DFT results

[vdW-DF-cx] zinc-blende CdSe: volume = 28 Å³/atom; vs expt.: CdSe (P63mc): volume 28.05 Å³/atom (diffraction)
[DFT (PBE)] Al3In [I4/mmm]: volume = 19 Å³/atom
[GFN1-xTB (tight binding)] GeSi3 [No. 156]: volume = 23 Å³/atom
[PET-OMAD-S (machine-learned potential)] Ruddlesden-Popper Ba2PbO4 [I4/mmm]: volume = 18 Å³/atom; vs expt.: volume 17.44 Å³/atom (diffraction)
[r2SCAN+D4] AsIn: volume = 28 Å³/atom; vs expt.: volume 27.79 Å³/atom (diffraction)
[DFT (PBE)] Li2N2Sn [No. 164]: volume = 10 Å³/atom
[DFT-LDA] NW [No. 186]: volume = 11 Å³/atom; vs expt.: NW (P-6m2): volume 10.23 Å³/atom (diffraction)
[revPBE] SrCaSn2O6 [Fm-3m]: volume = 14 Å³/atom
[PET-OMAD-S (machine-learned potential)] wurtz-stannite CdLi2S4Sn: volume = 22 Å³/atom; vs expt.: volume 22.48 Å³/atom (296 K, diffraction)
[SevenNet-l3i5 (machine-learned potential)] LiBiHfTiO6 [R3]: volume = 13 Å³/atom
[r2SCAN meta-GGA] AlCTaTi [No. 164]: volume = 14 Å³/atom
[BLYP] willemite-II N4Si3: volume = 10 Å³/atom; vs expt.: N4Si3 (P63/m): volume 10.39 Å³/atom (150 K, diffraction)
[PBE+D3(BJ)] ClPPbTa [No. 156]: volume = 23 Å³/atom
[rSCAN] cubic AlN [No. 216]: volume = 10 Å³/atom; vs expt.: AlN (P63mc): volume 10.43 Å³/atom (diffraction)
[PET-OMAD-S (machine-learned potential)] Ge6V2W [No. 21]: volume = 14 Å³/atom
[DFT (PBE)] rock-salt NSc: volume = 12 Å³/atom; vs expt.: volume 10.94 Å³/atom (diffraction)